First-principles data

CoS2 (Pa-3), spins alternating (001) planes by DFT (r2SCAN) → calculated band gap 0.00 eV [observed: CoS2 (Pa-3): band gap = 0 eV (a metal, no gap)]
zinc(II) selenide, +1% (111) biaxial strain by GW (G₀W₀@PBE) → calculated band gap 1.97 eV [observed: unstrained ZnSe (sphalerite, F-43m): band gap = 2.58 eV (at Γ)]
Au7 Rb4 Sn2 (#166), uniaxially strained by +1.5% along [0001], zero transverse strain by DFT (r2SCAN) → calculated band gap 0.00 eV
Ge1 Se1 Sn2 Te2 (#156), shear strain of +4.5% between the [1-100] and [0001] directions by PBE0@PBE → calculated band gap 0.99 eV
W2Mo2Ru3Rh (Pm) by DFT-PBE → calculated band gap 0.00 eV
ordered Hf0.6Ti0.4N (#166), -0.75% (0001) biaxial strain by DFT-PBEsol → calculated band gap 0.00 eV
HfMoSe4, sheet by DFT-PBE → calculated band gap 0.00 eV
Fe4CoPtNi4 (Pm), +1.5% biaxial strain in the (001) plane by DFT-PBE → calculated band gap 0.00 eV
Ge3N4 (P31c) by DFT (r2SCAN) → calculated band gap 2.71 eV
B2 cesium bromide, +1.2% (110) biaxial strain by WC → calculated band gap 4.37 eV [observed: unstrained CsBr (CsCl type, Pm-3m): band gap = 7.3 eV (mostly low-temperature values)]
aluminium tantalate (#109) by PBE0@PBE → calculated band gap 5.28 eV
Pd1 Pt1 Si4 Ti2 (#6), -3.6% (100) biaxial strain by revPBE → calculated band gap 0.00 eV
Cr4 Mg1 O8 (#216), ferromagnetic by revPBE → calculated band gap 0.00 eV
Pb2TiSnO6 (P4/mmm) by HSEsol → calculated band gap 3.41 eV
t-selenium, -0.8% uniaxial deformation along [11-20] by PBE+D4 → calculated band gap 0.41 eV [observed: unstrained Se (P3121): band gap = 1.8 eV (0 K)]
ordered BaZr0.5Ti0.5O3 (#123), +3% uniaxial deformation along [001] by DFT (r2SCAN) → calculated band gap 2.17 eV [observed: unstrained BaZr0.5Ti0.5O3 (alloy, Pm-3m): band gap = 3.3 eV (diffuse reflectance)]
Na2Ga2Se3Te (R3m) by optB88-vdW → calculated band gap 0.00 eV
ordered In0.5Ga0.25Al0.25As (#25), -1.6% (100) biaxial strain by hybrid DFT (HSE06) → calculated band gap 1.16 eV
Re2OsB2 (P4/mbm) by DFT-PBEsol → calculated band gap 0.00 eV
CdI2-type MgI2 (P-3m1) by HSE03 → calculated band gap 4.24 eV
Al1 Ga1 In1 P3 (#44), -1.5% (001) biaxial strain by DFT-PBE → calculated band gap 1.42 eV
Ag1 Bi1 In1 (#44) by DFT-PBE → calculated band gap 0.00 eV
alpha-PbO2-type stannic oxide, uniaxially strained by -2.25% along [100], zero transverse strain by HSE03 → calculated band gap 3.09 eV [observed: SnO2 (Pbcn): band gap = 3.74 eV (film, optical transmission)]
In1 O3 P1 (#160), uniaxially strained by +1.5% along [11-20], zero transverse strain by optB88-vdW → calculated band gap 0.79 eV
ordered Zn0.75Hg0.25Se0.25S0.25Te0.5 (#156) by PBE0 → calculated band gap 0.88 eV
ordered Sn0.5Si0.5O2 (#7) by HSE06@PBE → calculated band gap 4.96 eV
ordered Sr0.5Ca0.5Zr0.5Ti0.5O3 (#216) by hybrid DFT (HSE06) → calculated band gap 3.96 eV
Cd3 Pb3 S2 Se4 (#99) by DFT (r2SCAN) → calculated band gap 0.00 eV
ordered Ta0.6Nb0.4C (#166), -1% (0001) biaxial strain by DFT-PBE → calculated band gap 0.00 eV
Ba2CaAs2 (Cmc21), +3.6% biaxial strain in the (001) plane by HSE06@PBE → calculated band gap 1.55 eV
M-type LuTaO4 (C2/c) by HSE03 → calculated band gap 5.38 eV
L12 Ni3Ge (Pm-3m) by PW91 → calculated band gap 0.00 eV